Simulation summary

- rock-salt ScP: DFT (PBEsol) B0 104 GPa
- tetragonal Mo3Ru2Al (P4/mmm): PET-OMat-S (machine-learned potential) B0 227 GPa
- tetragonal ordered ScAs0.5P0.5 (P4/mmm): DFT (PBEsol) B0 98 GPa
- AlB2-type TaB2 (P6/mmm): DFT-LDA B0 333 GPa; vs measured: bulk modulus 336.3 GPa (AlB2-type hexagonal, powder, equation of state from high-pressure X-ray diffraction)